Simulation summary

According to GGA-PBEsol, Rb2AgInBr6 (Fm-3m) has a calculated band gap of 0.00 eV.
According to GGA-PBE, the (100) surface of In2Ga3As5 (C2) (18.5 Å film) has a calculated band gap of 0.87 eV. Measurements on Ga0.6In0.4As (alloy, F-43m) find a band gap of 0.9 eV (polycrystal, direct, n-type, extrapolated to 0 K, optical absorption).
At the GGA-PBEsol level, Al₉BaFeNi (P6̄m2, No. 187) shows a calculated band gap of 0.00 eV.
According to LDA, the (100) face of ordered SnS₀.₅Se₀.₅ (Pmn2₁, No. 31) (thickness t = 6.2 Å) has a calculated band gap of 0.69 eV.
At the HSE06@PBE level, GeO₆Si₂ (C2, No. 5) shows a calculated band gap of 6.48 eV.
According to PBE+D3(BJ), the (010) surface of InTe (C2/m) (6.7 Å film) (remark: doubtful: the gap is so narrow that the bands may be crossed or inverted) has a calculated band gap of 0.11 eV. When bulk InTe (I4/mcm) is measured, the band gap is 0.22 eV (polycrystal, optical absorption).
At the r²SCAN level, ordered Ge₀.₂₅Si₀.₇₅ (P3m1, No. 156) shows a calculated band gap of 0.59 eV.
According to r²SCAN, CaY2Te2Se2 (P2/m) has a calculated band gap of 1.28 eV.
At the GGA-PBEsol level, Ga3InN4 (Cm) shows a calculated band gap of 0.90 eV. In the lab, In0.25Ga0.75N (alloy, wurtzite, P63mc) shows a band gap of 2.71 eV (film, spectroscopic ellipsometry).
According to GGA-PBE, the (110) face of Hg₂LaMg (Fm3̄m, No. 225) (thickness t = 10.5 Å) has a calculated band gap of 0.00 eV.
At the GGA-PBEsol level, the (112̄0) face of CInNbTi (P6̄m2, No. 187) (thickness t = 4.7 Å) shows a calculated band gap of 0.00 eV.
According to PBE0@PBE, hexagonal CdS has a calculated band gap of 2.85 eV. In experiments on it, the band gap is 2.4 eV (295 K).
At the HSE06+D3(BJ)-ATM level, the (11-20) surface of LaY4N5 (R-3m) (3.5 Å film) shows a calculated band gap of 1.44 eV.
According to PBE0@PBE, Al₂InSb₃ (P3m1, No. 156) has a calculated band gap of 1.73 eV.
At the rev-vdW-DF2 level, AlAs₃Ga₃N (Cm, No. 8) (remark: doubtful: the gap is so narrow that the bands may be crossed or inverted) shows a calculated band gap of 0.14 eV.
According to PBEsol+U, Cu₂O (Pn3̄m, No. 224) has a calculated band gap of 0.80 eV. When Cu2O (Pn-3m) is measured, the band gap is 2.0 eV (bulk).
At the HSEsol level, the (010) surface of ScGaAlN3 (Imm2) (8.8 Å film) shows a calculated band gap of 3.16 eV.
According to LDA, the (001) surface of tetragonal LaC2 (I4/mmm) (13.1 Å film) has a calculated band gap of 0.00 eV. As measured, bulk LaC2 (tI6 (CaC2 type), I4/mmm) has a band gap of 0 eV (a metal, no gap).
At the HSE06+D4 level, wurtzite AsGa shows a calculated band gap of 1.35 eV. When AsGa (F-43m) is measured, the band gap is 1.43 eV (bulk).
At the GGA-PBE level, a 2D form of ordered Hf₀.₅Zr₀.₅S₃ (Pm, No. 6) (layer count 2) shows a calculated band gap of 0.96 eV.
According to GGA-PBE, CaF₄Mg (P4/mmm, No. 123) has a calculated band gap of 6.43 eV.
According to GGA-PBE, the (100) face of GeNbSi₃Ti (C2, No. 5) (thickness t = 6.3 Å) has a calculated band gap of 0.00 eV.
At the HSE06@PBE level, theta-Al2O3 (C2/m) shows a calculated band gap of 6.49 eV. Measurements on it find a band gap of 7.4 eV (θ).
According to GGA-PBE, the (100) surface of CoAsP (P21) (10.4 Å film) has a calculated band gap of 0.00 eV.
According to PBE+D3(BJ), a 2D form of CuSe (Pmmn, No. 59) (layer count 4) has a calculated band gap of 0.00 eV.
At the LDA (VWN) level, a 2D form of GeI₂ (R3̄m, No. 166) (layer count 3) shows a calculated band gap of 1.90 eV. Experiment gives bulk GeI2 (P-3m1) a band gap of 2.59 eV (optical measurement).
At the HSE03 level, a 2D form of Ge₅P₆Si shows a calculated band gap of 2.33 eV.
According to LDA, HfSSe (C2/m, No. 12) has a calculated band gap of 0.58 eV.
At the LDA level, a 2D form of ordered AlTe₀.₅Se₀.₅ (R3m, No. 160) (layer count 3) shows a calculated band gap of 1.16 eV.
At the GGA-PBE level, the (010) surface of Al2GeSiO7 (Cm) (3.9 Å film) shows a calculated band gap of 1.17 eV.
At the AM05 level, CoNiV₆ (Pm3̄, No. 200) shows a calculated band gap of 0.00 eV.
At the GGA-PBE level, the (100) surface of cotunnite-type CaH2 (Pnma) (5.9 Å film) shows a calculated band gap of 3.25 eV.